Compound	Symmetry	Case	Theory	Remark	Result	expt.
Te₂As₂S	-	2D sheet, bilayer, parallel stacking, Te over Te	HSE06+D3	-	theoretical lowest direct bandgap 1.322 eV; binding energy per unit area between the two layers 0.179 J/m^2	-
Pb₂Bi₂S₅	-	2D sheet, bilayer, 0° twist, S atop Bi	r²SCAN+rVV10	-	ionisation energy 6.30 eV	-
SrMgPF	P4/nmm	-	mBEEF	-	cell volume per atom 20.1 A^3/atom	-
tetragonal PbTiO3	P4mm	-	HSE06	-	cell volume per atom 13.5 A^3/atom	volume = 12.62 Å³/atom (298 K, diffraction)
Ga₃P₂As	I4̄m2, tetragonal	-	MACE-MPA-0 (machine-learned potential)	-	E_form -0.40 eV per atom	-
TiNbCo2Cu2	P-3m1	-	BEEF-vdW	-	cell volume per atom 13.2 A^3/atom	-
LiMgYAg	F4̄3m, cubic	m/n superlattice, m = 1, n = 1	PET-OMAD-S (machine-learned potential)	-	Poisson's ratio from the Hill-averaged bulk and shear moduli 0.440	-
WC-type MoN	-	-	SevenNet-l3i5 (machine-learned potential)	-	cell volume per atom 10.3 A^3/atom	MoN (P63mc): volume = 10.01 Å³/atom (diffraction)
SrCoPdGa	P2₁/m, monoclinic	m/n superlattice, m = 2, n = 2	MACE-MPA-0 (machine-learned potential)	-	bulk modulus B 40 GPa	-
LiBaCaCuO4	Pmm2	2 + 2 superlattice	BEEF-vdW	doubtful: it includes the strain energy of another functional's geometry	E_form -1.94 eV per atom	-
VCrB₂	Amm2, orthorhombic	m/n superlattice, m = 1, n = 1	RPA@r²SCAN	-	E_form -0.67 eV per atom	-
Zn₂SeS	P4̄m2, tetragonal	m/n superlattice, m = 2, n = 2	r2SCAN	-	effective mass of electrons 0.16 m_e	-
YbNiPtAs2	Cmme	1 + 1 superlattice	r2SCAN	-	theoretical band gap Eg 0.00 eV	-
MgHfZr	P2/m	1 + 1 superlattice	WC	-	density of states within about 0.4 eV of the Fermi energy 0.770 states/eV per atom	-
GdYRu₂Pd₂	Imm2, orthorhombic	m/n superlattice, m = 1, n = 1	PBEsol	-	density of states within about 0.4 eV of the Fermi energy 0.745 states/eV per atom; spin polarization ratio near the Fermi energy -2.10 %; max. atomic spin moment ms 6.813 μ_B	-
Mg₃ZnS₄	P4̄3m, cubic	-	HSE03	-	theoretical band gap Eg 3.87 eV	-
TaCo₃	I4/mmm, tetragonal	-	PBEsol+DMFT	-	largest paramagnetic-state d-shell local moment at long times 0.306 μ_B; maximum instantaneous local moment of a d shell 1.460 μ_B; QP mass enhancement 1.525	-
TaTiCo₂Pt₂Al₂	Pmm2, orthorhombic	m/n superlattice, m = 1, n = 1	MACE-MPA-0 (machine-learned potential)	-	cell volume per atom 14.1 A^3/atom	-
CsRbZn2SbP	P-3m1	2 + 2 superlattice	PET-OMat-S (machine-learned potential)	-	elastic tensor component C44 10.65 GPa; Poisson's ratio from the Hill-averaged bulk and shear moduli 0.230; longitudinal acoustic velocity (polycrystalline average) 3.414 km s⁻¹; S-wave velocity of the polycrystalline material 2.022 km s⁻¹; Debye temperature (elastic) 209.2 K	-
Mo₃MnSn₂C₂	P3m1, trigonal	-	PBEsol+DMFT	-	largest paramagnetic-state d-shell local moment at long times 0.785 μ_B; maximum instantaneous local moment of a d shell 2.083 μ_B; QP mass enhancement 1.438	-
hexagonal Gd₂O₃	P3̄m1, trigonal	-	PBEsol	-	a-axis lattice constant 3.705 Å; c 5.834 Å; crystal density 8.676 g/cc; mean nearest-neighbour distance 2.299 Å; average distance d_avg from Gd to the 7 nearest atoms 2.393 Å	Gd2O3 (cubic, Ia-3): density = 7.618 g/cm³
Ti₃TlN	Pm3̄m, cubic	-	HSE12	-	theoretical band gap Eg 0.00 eV	-
AgAuF₄	Pmmn, orthorhombic	m/n superlattice, m = 2, n = 2	r²SCAN+D3(BJ)	-	average distance d_avg from Ag to the 4 nearest atoms 2.134 Å	-
KBaSb	P6₃/mmc, hexagonal	-	vdW-DF-C09	-	effective mass of electrons 0.25 m_e	-
2H-SnS₂	-	-	HSE06+D3	-	cell volume per atom 23.4 A^3/atom	-
BaSrSb4	P-1	2 + 2 superlattice	PBEsol	-	density of states within about 0.4 eV of the Fermi energy 0.300 states/eV per atom	-
RhAuIn₄	P4/mmm, tetragonal	-	r2SCAN	-	density of states within about 0.4 eV of the Fermi energy 0.408 states/eV per atom	-
AgBi	Pmma	-	PBEsol	doubtful	index of refraction n for 589 nm light 2.384	-
CoB	Pnma, orthorhombic	-	PBEsol	-	a-axis lattice constant 5.078 Å; unit-cell parameter b 3.051 Å; c 3.882 Å; crystal density 7.703 g/cc; mean nearest-neighbour distance 1.952 Å; average distance d_avg from Co to the 7 nearest atoms 2.090 Å	a = 5.25, b = 3.042, c = 3.956 Å (powder X-ray diffraction, on the paper's own axes), density = 7.323 g/cm³ (X-ray)
Hf2ZnN	R-3m	-	PET-OMAD-S (machine-learned potential)	-	E_form -1.07 eV per atom	-
ReB	I4₁/amd, tetragonal	-	r2SCAN	-	cell volume per atom 10.1 A^3/atom	-
AuRhS2	P2/c	-	HISS	-	theoretical band gap Eg 1.33 eV	-